{"compound": "ZrIr2Au", "space_group": "P4/mmm", "method": "LDA", "volume [Å³ per atom]": 15.6}
{"compound": "Ti2ZnGa", "space_group": "P4/mmm", "method": "PBEsol", "remark": "without LO-TO splitting", "top optical phonon [cm⁻¹]": 323}
{"compound": "Nb3WS6", "space_group": "R3", "method": "HSE06", "remark": "doubtful: it includes the strain energy of another functional's geometry", "energy of formation [eV per atom]": -0.90}
{"compound": "Mn3Cu2Zn3", "space_group": "Immm", "method": "PBEsol+DMFT", "calculated band gap [eV]": 0.00}
{"compound": "Ge4S2SeTe", "space_group": "R3m", "system": "R3m order with 10% unlike pairs", "method": "r2SCAN", "density of states within about 0.4 eV of the Fermi level [states/eV per atom]": 0.062, "energy relative to the R3m order with 20% unlike pairs [meV/atom]": 1.910}
{"compound": "CoNi5O8", "space_group": "F-43m", "system": "-1% (111) biaxial strain", "method": "PBEsol", "remark": "doubtful", "lattice constant a [Å]": 8.014, "density [g/cm³]": 6.202, "mean distance to the nearest neighbour [Å]": 1.879, "shortest distance from Ni to its first shell of neighbours [Å]": 1.866, "longest distance from Ni to its first shell of neighbours [Å]": 1.941, "strain normal to the (111) plane [%]": 1.067}
{"compound": "C18H4Cl4N4S4", "space_group": "P-1", "method": "r2SCAN+rVV10", "calculated smallest direct gap [eV]": 1.419}
{"compound": "Ca2MgO2I2", "space_group": "C2/m", "method": "PBEsol", "energy of formation [eV per atom]": -2.34}
{"compound": "RaPdCl6", "space_group": "R-3m", "method": "HSE06", "energy of formation [eV per atom]": -1.24}
{"compound": "TiCr2Pd9", "space_group": "P4/mmm", "method": "MACE-MPA-0 (machine-learned potential)", "elastic constant C44 [GPa]": 96.76, "Poisson's ratio (Hill average)": 0.295, "longitudinal speed of sound in a polycrystal [km/s]": 5.075, "transverse speed of sound in a polycrystal [km/s]": 2.736, "elastic Debye temperature [K]": 367.1}
{"compound": "Pt7In3", "space_group": "C2/m", "system": "pressure: 10 GPa", "method": "r2SCAN", "volume [Å³ per atom]": 15.8}
{"compound": "Ca2CdO3", "space_group": "P-3m1", "system": "with the lattice vectors of Ca2MgO3", "method": "WC", "mean electron mass [electron masses]": 0.42}
{"compound": "BaPdZn3", "space_group": "Pm-3m", "system": "pressure: 4 GPa", "method": "r2SCAN", "volume [Å³ per atom]": 22.1}
{"compound": "LaIrFeB2", "space_group": "I-4m2", "method": "r2SCAN+rVV10", "energy of formation [eV per atom]": -0.48}
{"compound": "YPtP", "space_group": "P-6m2", "method": "LAK", "energy of formation [eV per atom]": -1.47}
{"compound": "AgInS2", "space_group": "R-3m", "system": "at 8 GPa", "expt.": "AgInS2 (R-3m) at ambient pressure: volume = 19.76 Å³/atom (diffraction)", "method": "HSE06", "volume [Å³ per atom]": 18.4}
{"compound": "Sr2MgCd3", "space_group": "Cm", "system": "on the lattice of Sr2MgAl3", "method": "PBEsol", "density of states within about 0.2 eV of the Fermi level [states/eV per atom]": 0.696, "shear modulus (Hill average) [GPa]": 15.27, "Young's modulus (Hill average) [GPa]": 41.56, "Poisson's ratio (Hill average)": 0.361, "longitudinal speed of sound in a polycrystal [km/s]": 3.509, "transverse speed of sound in a polycrystal [km/s]": 1.636}
{"compound": "In7GaAs4Bi4", "space_group": "Pm", "method": "N12", "remark": "doubtful: it includes the strain energy of another functional's geometry", "energy of formation [eV per atom]": 0.02}
{"compound": "silver aluminum selenide (AgAlSe2)", "space_group": "P-4m2", "system": "-1.5% (001) biaxial strain", "method": "PET-MAD-S 1.6 (machine-learned potential)", "energy relative to the unstrained cell [meV/atom]": 2.469, "mean in-plane stress, positive in tension [GPa]": -1.085}
{"compound": "NiIr2Cu3", "space_group": "Pmmm", "method": "PBEsol+SOC", "calculated band gap [eV]": 0.00}
{"compound": "Ca4Au4AsPBi2", "space_group": "P3m1", "method": "SevenNet-0 (machine-learned potential)", "elastic constant C44 [GPa]": 19.19, "Poisson's ratio (Hill average)": 0.394, "longitudinal speed of sound in a polycrystal [km/s]": 2.644, "transverse speed of sound in a polycrystal [km/s]": 1.104, "elastic Debye temperature [K]": 128.3}
{"compound": "Cu6Ge", "space_group": "R-3m", "method": "BEEF-vdW", "density of states within about 0.2 eV of the Fermi level [states/eV per atom]": 0.292}
{"compound": "CrPt2Al4", "space_group": "R-3m", "method": "r2SCAN", "energy of formation [eV per atom]": -0.91}
{"compound": "SrAl2", "space_group": "P6/mmm", "method": "PBEsol", "elastic Debye temperature [K]": 330.4}